Simulation summary

NbSSe3Ta (No. 156) by r2SCAN+rVV10 (remark: doubtful) -> density of states within about 0.4 eV of the Fermi level 0.642 states/eV per atom
CNTi2 (10-10) surface (No. 164), 10.4 Å film by RPBE -> work function 2.83 eV
CrW4 (0001) surface (No. 166), 9.0 Å film by PET-OMat-S (machine-learned potential) -> surface energy 3.71 J/m²
Al2InN3 (No. 8), N-site S (site 2 of 6), 1 in 18 by r2SCAN meta-GGA -> lattice constant a 12.17 Å, lattice constant b 3.253 Å, lattice constant c 7.864 Å, mean distance from the doped site to its 4 nearest neighbours 2.296 Å, change in volume per atom 3.751 %
AlGa2InSb4 (No. 8) by SevenNet-l3i5+D3(BJ) (machine-learned potential) -> volume 29.9 Å³ per atom
Hf3N8Si3 (No. 146), neutral N-site vacancy (next to 3 Si), 28-atom cell by DFT (PBEsol) -> computed widest gap near the Fermi level 1.129 eV, computed gap between filled and empty levels 0.000 eV
BiSbTe3 (R3m), sheet, 2 layers by PBE+rVV10L -> mean electron mass 0.08 electron masses
GaInO3 (No. 161) by HSE06@PBE -> computed band gap 3.33 eV [measured: GaInO3 (β-Ga2O3 type, C2/m): band gap = 3.3 eV (approximate)]
ordered In0.5Ga0.5N (11-20) surface (No. 156), 5.0 Å film by PBE+D4 -> electron affinity 4.61 eV
Pt4SSe4Te3 (No. 156) by PBE+D3(BJ) -> density of states within about 0.4 eV of the Fermi level 0.332 states/eV per atom
SnGe5Si10 (P1) by SCAN (remark: doubtful) -> mean electron mass 0.27 electron masses
chalcopyrite AgGaSe2 (110) surface, 4.3 Å film by HSE06@PBE -> electron affinity 3.62 eV
face-centered cubic Ni by DFT (PBEsol) -> volume 10.4 Å³ per atom [measured: volume = 10.94 Å³/atom (diffraction)]
ordered Zn0.5Cd0.5O (No. 123) by r2SCAN meta-GGA -> bulk modulus 165 GPa
B6NP5 (No. 8), neutral P-site vacancy (site 3 of 3), 36-atom cell by DFT-LDA (remark: doubtful: the moment doesn't fit the electron count, so bands are partly filled on this k-mesh) -> computed widest gap near the Fermi level 0.978 eV, computed gap between filled and empty levels 0.000 eV
BCaGeP, (100)-oriented film, about 8 Å thick (on the ordered crystal's own axes), with Zr for the outermost Ge by DFT-LDA -> ionization potential 3.43 eV
MnPdSi (No. 189) by WC -> density of states within about 0.4 eV of the Fermi level 0.463 states/eV per atom, spin polarisation near the Fermi level -50.43 %, largest spin moment on one atom 3.119 μB
TaMoS4 (C2/m), sheet, 2 layers by DFT-LDA -> work function 6.31 eV
NiAs-type CuSn (10-10) surface, 3.6 Å film by r2SCAN meta-GGA (remark: doubtful) -> work function 4.44 eV
LiCl (Immm), neutral Cl vacancy, under +1.5% of biaxial strain in the (110) plane, 54-atom cell, Cl-rich by SevenNet-0+D3(BJ) (machine-learned potential) -> defect formation energy 2.70 eV
AlN (F-43m), (110) surface, 9.3 Å film by r2SCAN+rVV10 -> computed band gap 3.11 eV [measured: bulk AlN (zincblende, F-43m): band gap = 5.34 eV]
SeTeW (No. 186), two-dimensional crystal, 1 layer by HSE06 hybrid DFT (remark: doubtful) -> ionization potential 5.66 eV
TaNi3 (Pmmn), (100) surface, 6.4 Å film by optB88-vdW -> density of states within about 0.2 eV of the Fermi level 0.455 states/eV per atom
tellurite (O2Te), two-dimensional crystal, 1 layer by HSE06@PBE -> computed smallest direct gap 3.693 eV [measured: O2Te (Pbca): band gap = 3.66 eV (nanostructure, 2 layers, scanning tunnelling spectroscopy)]